rev-vdW-DF2 gives a sheet of VCrO2Cl2 (Pmm2) (2 layers) a calculated band gap of 0.00 eV.
PBE0@PBE predicts that wurtzite CdTe (P63mc, no. 186) has a calculated band gap of 2.03 eV. When CdTe (P63mc) is measured, the band gap is 1.47 eV (film, UV-Vis absorption).
DFT-HSE06 predicts that the (100) surface plane of In3PAs2 (Imm2, no. 44) (t_film = 4.3 Å) has a calculated band gap of 2.27 eV. Experimentally, bulk In3PAs2 (alloy, F-43m) has a band gap of 0.7 eV (0 K, transmission edge and photoluminescence).
HSE06@PBE predicts that the (001) surface plane of ordered Ge0.5Si0.5O2 (P21, no. 4) (t_film = 21.1 Å) has a calculated band gap of 4.89 eV.
DFT-PBE gives the (11-20) surface plane of HfSn intermetallic (R-3m, no. 166) (t_film = 6.4 Å) a calculated band gap of 0.00 eV.
rev-vdW-DF2 predicts that LiAuO (lithium gold oxide) (I4/mmm, no. 139) has a calculated band gap of 0.96 eV.
DFT (LDA) predicts that the (11-20) surface of InBi (P63/mmc) (6.5 Å film) has a calculated band gap of 0.00 eV.
HSE06@PBE predicts that CsSrI2Cl (Pm, no. 6) has a calculated band gap of 4.78 eV.
HSE06@PBE predicts that GeSiN2O (P21, no. 4) has a calculated band gap of 5.36 eV.
DFT-PBE predicts that a (001) film of MgCuAl2 (about 14 Å thick, with Cd for the outermost Al) has a calculated band gap of 0.00 eV.
WC predicts that an ultrathin sheet of TaS2 (tantalum sulfide) (R-3m, no. 166) (2-layer slab) has a calculated band gap of 0.00 eV.
DFT-PBE gives BaPbSn2O6 (P4/mmm) a calculated band gap of 0.71 eV.
HSE06@PBE gives Cs3OI (P63/mmc, no. 194) a calculated band gap of 2.93 eV.
DFT-PBE predicts that Ti3CN2 (C2/c, no. 15) has a calculated band gap of 0.00 eV.
PBE+D3(BJ) predicts that AuInSe2 (gold indium selenide) (R3m, no. 160) has a calculated band gap of 0.00 eV.
DFT-PBE predicts that the (11-20) surface plane of YNaOS (P3m1, no. 156) (t_film = 6.4 Å) has a calculated band gap of 2.58 eV.